First-principles data

r2SCAN meta-GGA run on Pd3 Ti2 (space group C2/m, monoclinic) finished: crystal density = 9.044 g/cm³, average nearest-neighbor distance = 2.663 Å, unit-cell parameter a = 8.768 Å, b lattice parameter = 3.767 Å, c-axis lattice parameter = 6.236 Å, ∠(a, c) of the conventional cell = 132.3 degrees
MEAM (force field) run on Fe1 Mn2 Ni1 (space group Pmm2, orthorhombic), at 4 GPa (remark: without LO-TO splitting) finished: highest optical phonon frequency at Γ = 264 1/cm
PET-OMat-S+D3(BJ) (machine-learned potential) run on zinc silicon nitride (ZnSiN₂) (space group R-3m, rhombohedral) finished: elastic stiffness coefficient c44 = 34.17 GPa, Poisson's ratio νH in the Hill approximation = 0.338, longitudinal wave speed cL in a polycrystal = 8.072 km/s, polycrystalline transverse sound velocity = 3.997 km/s, Debye temperature from elastic wave velocities = 653.1 K
HISS run on Nb1 Pt2 (space group Immm, orthorhombic), [010] axis strained uniaxially by +2% finished: average volume per atom = 16 Å³ per atom; vs experiment: unstrained Nb1 Pt2 (Immm): volume 15.60 Å³/atom (diffraction)
PET-OMat-S (machine-learned potential) run on Al2B4AsP5 (space group Cm) finished: bulk modulus = 111 GPa
HSE06 hybrid DFT run on Cs2LiIrCl6 (space group Fm-3m) finished: electron effective mass = 0.74 m_e
r2SCAN meta-GGA run on Ba1 H6 Ir1 (space group R-3m, rhombohedral) finished: electronic DOS in a window of about ±0.2 eV centered on the Fermi energy = 0.531 states/eV per atom, near-EF spin polarization = -96.47 %, maximum spin magnetic moment on a single atom = 0.501 μB
PET-OMAD-S (machine-learned potential) run on C2 Mo1 V2 (space group R-3m, rhombohedral) (remark: without LO-TO splitting) finished: highest optical phonon frequency at Γ = 672 1/cm